First-principles data

According to DFT (r2SCAN), GaIn4P2Sb3 (#160) ((0001) in-plane biaxial strain of +1%) (remark: without LO-TO splitting) has a highest phonon wavenumber at q = 0 (without LO–TO splitting) of 334 cm-1.

According to DFT (PBEsol), Na3AuTe2 (R-3c) (remark: without LO-TO splitting) has a highest phonon wavenumber at q = 0 (without LO–TO splitting) of 200 cm-1.

At the SevenNet-0 (machine-learned potential) level, TiPt5 (Cmmm) (remark: without LO-TO splitting) shows a highest phonon wavenumber at q = 0 (without LO–TO splitting) of 168 cm-1.

At the DFT (PBEsol) level, magnesium metasilicate ilmenite (shear strain of +4.5% between the [11-20] and [0001] directions) (remark: without LO-TO splitting) shows a highest phonon wavenumber at q = 0 (without LO–TO splitting) of 797 cm-1. Measurements on unstrained MgSiO3 (R-3) find a highest zone-centre phonon of 802 cm⁻¹ (powder, 293 K, Raman spectroscopy).